Computed values

formula & symmetry & system & method & remark & result & observed \\
\hline
2H-WS$_2$ & No. 194 & - & r2SCAN+rVV10 & - & exfoliation energy 22.8 meV/Å^2 & - \\
Rb$_3$Y(BO$_3$)$_2$ & No. 164 & - & an optimally tuned hybrid (PBE-based, with a spin-orbit correction) & - & computed E$_g$^dir − E$_g$ (optimally tuned hybrid) 0.00 eV & - \\
(130)-oriented Sc$_4$GeS$_2$ surface & No. 63 & - & RPBE & - & ΔE_N (RPBE) -1.95 eV & - \\
Tb$_4$ZnSi$_3$ & No. 25 & - & DFT-r2SCAN & - & lowest antisite pair formation energy -0.35 eV & - \\
kesterite Ag$_2$ZnSnS$_4$ & - & - & DFT-r2SCAN & - & K$_0$ 62 GPa & - \\
(310)-oriented CuAl2-type Mo$_2$B surface & - & - & DFT-r2SCAN & - & workfunction 4.45 eV & - \\
TaSn$_2$ & No. 70 & - & DFT-r2SCAN & - & atomic volume 22.4 Å^3/atom & volume = 22.04 Å³/atom (diffraction) \\
K$_2$SiSe$_3$ & No. 2 & - & r2SCAN+rVV10 & - & degree of elongation of the equilibrium particle shape 1.15; Wulff shape flatness 1.29; Wulff area fraction of the main facet family 21 %; average surface energy of the equilibrium crystal shape 0.25 J/m²; formation energy at a particle size of 5 nm -1.066 eV atom⁻¹; particle sphericity from the Wulff construction 0.898 & - \\
MgZn$_3$Se$_4$ & No. 121 & - & r2SCAN+rVV10 & - & mass density 4.78 g/cm3; energy above the lowest-energy combination of other phases 17 meV/atom; cohesive energy per atom 3.18 eV atom⁻¹ & - \\
Ca$_2$Zn$_3$Ga & No. 8 & - & RPBE & relaxed again to a volume 8% larger than its try's & ΔE_C (RPBE) 2.93 eV & - \\
Co$_7$Ni$_2$ & No. 162 & dilute solid solution of germanium & DFT-r2SCAN & - & germanium heat of solution -0.20 eV; germanium solution energy E$_{sol}$ at saturation 0.52 eV; lattice volume change per dissolved germanium atom 2.1 Å³ & - \\
Fe2Co & I4/mmm & neutral Co vacancy & DFT-r2SCAN & - & change in total cell magnetization due to one vacancy -1.59 μ_B & - \\
TiMo$_2$ & No. 139 & - & DFT-r2SCAN & - & mass density 8.46 g/cm3; energy above the lowest-energy combination of other phases -17 meV/atom; cohesive energy per atom 5.46 eV atom⁻¹; DOS at the Fermi level 0.71 per eV per atom & - \\
GaAlS3 & Pnma & - & DFT-HSE06 & - & computed smallest valence-to-conduction band separation at the same k-point 3.83 eV; computed band gap with SOC 3.81 eV; mass density 3.05 g/cm3; energy above the lowest-energy combination of other phases -16 meV/atom & - \\
Na$_2$MgSnS$_4$ & No. 82 & - & DFT-HSE06 & - & computed VBM–CBM gap 3.44 eV & - \\
BaV10O15 & Cmce & - & r2SCAN+U & - & shear modulus 91 GPa; Young's modulus 233 GPa & - \\
ZnGaAlSe4 & I-4 & - & an optimally tuned hybrid (PBE-based) & - & tuned short-range Hartree–Fock exchange fraction 34.0 %; spread of the WF selected for tuning 2.41 Å² & - \\
Cd$_2$SiO$_4$ & No. 62 & - & G0W0@r2SCAN & - & bandgap calculated with G0W0 4.31 eV & - \\
Ti3NbAl2C2 & P3m1 & - & DFT-PBEsol & - & shear modulus 122 GPa; Young's modulus 291 GPa & - \\
Sc$_2$GeTe$_4$ & No. 12 & - & r2SCAN+rVV10 & - & average surface energy of the equilibrium crystal shape 0.39 J/m²; Wulff area fraction of the main facet family 36 %; Wulff shape flatness 1.37; degree of elongation of the equilibrium particle shape 1.34; particle sphericity from the Wulff construction 0.848; formation energy at a particle size of 5 nm -0.900 eV atom⁻¹ & - \\
AgCd$_2$GaO$_4$ & No. 121 & - & DFT-r2SCAN & - & atomic volume 14.8 Å^3/atom & - \\
Fe47GaGe16 & I4/mmm & - & DFT-r2SCAN & - & E$_f$ -0.06 eV atom⁻¹ & - \\
Ce$_2$Nd$_2$O$_7$ & No. 227 & - & DFT-HSE06 & - & atomic volume 15.3 Å^3/atom & - \\
C$_2$H$_2$N$_6$ & No. 14 & - & r2SCAN+rVV10 & - & E$_f$ 0.25 eV atom⁻¹ & - \\